First-principles data

1. CdGe<sub>2</sub> (R-3m): DFT (PBEsol) cell volume per atom 21.9 Å³/atom
2. NbIrRhPt (Pmmm): vdW-DF3-opt2 cell volume per atom 15.0 Å³/atom
3. BaPt<sub>4</sub>Ga (F-43m): HSE12s+SOC cell volume per atom 19.0 Å³/atom
4. BaTi2O5 (C2): DFT (PBEsol) cell volume per atom 12.5 Å³/atom [experiment: volume 12.70 Å³/atom (293 K, diffraction)]
5. LaAlTe<sub>2</sub> (Pm): SCAN0 cell volume per atom 29.2 Å³/atom
6. BaSr<sub>5</sub>SSe<sub>3</sub>Te<sub>2</sub> (Cm), under uniaxial strain of -0.8% in the [100] direction: SOGGA cell volume per atom 31.7 Å³/atom
7. Si (P2<sub>1</sub>/m): GFN1-xTB (tight binding) cell volume per atom 22.7 Å³/atom [experiment: Si (Fd-3m): volume 20.02 Å³/atom (298 K, diffraction)]
8. ScCu4Ga (Cmmm): DFT-LDA cell volume per atom 13.5 Å³/atom
9. CsSnBr3 (R-3c): r2SCAN meta-GGA cell volume per atom 39.3 Å³/atom
10. alpha-Hf, +0.5% (10-10) biaxial strain: PET-MAD-S 1.6 (machine-learned potential) cell volume per atom 22.7 Å³/atom [experiment: unstrained Hf (P63/mmc): volume 22.35 Å³/atom (diffraction)]
11. La4NiPt3Si4 (C2), at 0.5 GPa: MACE-MPA-0 (machine-learned potential) cell volume per atom 22.0 Å³/atom
12. CuAl (P2/m): N12 cell volume per atom 13.2 Å³/atom [experiment: CuAl (C2/m): volume 14.03 Å³/atom (diffraction)]